Simulation summary

| crystal | symmetry | system | method | volume [Å³/atom] | measured |
|---|---|---|---|---|---|
| Cr1.5V1.5Ge | Pm-3n | random substitutional alloy | DFT-r2SCAN | 13 | - |
| RuSi0.5Hf0.5 | Pm-3m | random alloy | DFT-r2SCAN | 15 | - |
| W(S1−xSex)2 (x = 0.889) | P63/mmc | random substitutional alloy | r2SCAN+rVV10 | 20 | - |
| Ba3Si2As4 | C2/c | - | r2SCAN+rVV10 | 30 | volume = 30.00 Å³/atom (diffraction) |
| Np3O8F2 | P-1 | - | r2SCAN+rVV10 | 16 | - |
| NbxTi1−xNiP (x = 0.75) | Pnma | random substitutional alloy | DFT-r2SCAN | 13 | - |
| Fe5O7 | C2/m | - | DFT-r2SCAN | 10 | - |
| Sc2Te2.688S0.312 | Fddd | random substitutional alloy | r2SCAN+rVV10 | 29 | - |
| LaTixRh1−xO3 (x = 0.25) | Pnma | random substitutional alloy | r2SCAN+U | 13 | - |
| NiCe2SiI2 | P3m1 | - | r2SCAN+rVV10 | 29 | - |
| In0.75Ga0.25N | P63mc | random alloy | DFT-r2SCAN | 14 | - |
| La2Sb0.25Bi0.75 | I4/mmm | random alloy | r2SCAN+rVV10 | 34 | - |
| ZnTe1−xSex (x = 0.756) | F-43m | random substitutional alloy | r2SCAN+rVV10 | 24 | - |
| naldrettite (Pd2Sb) | - | - | DFT-r2SCAN | 18 | - |
| Ba2Ir3O9 (barium iridium oxide) | I23 | - | DFT-r2SCAN | 15 | - |
| BxGa1−xP (x = 0.967) | P63mc | random substitutional alloy | DFT-r2SCAN | 12 | - |
| Nb3In0.75Bi0.25 | Pm-3n | random substitutional alloy | DFT-r2SCAN | 19 | - |
| CoCu3Al4 | P4/mmm | - | DFT-r2SCAN | 13 | - |
| Mo2AlC (molybdenum aluminum carbide) | R3m | - | DFT-r2SCAN | 13 | - |
| AlCuOSe | P4/nmm | - | DFT-r2SCAN | 14 | - |
| Pd0.746Ag0.254 | Fm-3m | random alloy | DFT-r2SCAN | 15 | - |
| skutterudite Ru4LaP12 | - | - | DFT-r2SCAN | 16 | - |
| patronite VS4 | C2/c | - | r2SCAN+rVV10 | 21 | volume = 20.99 Å³/atom (diffraction) |
| Ge3As2P | C2/m | - | r2SCAN+rVV10 | 23 | - |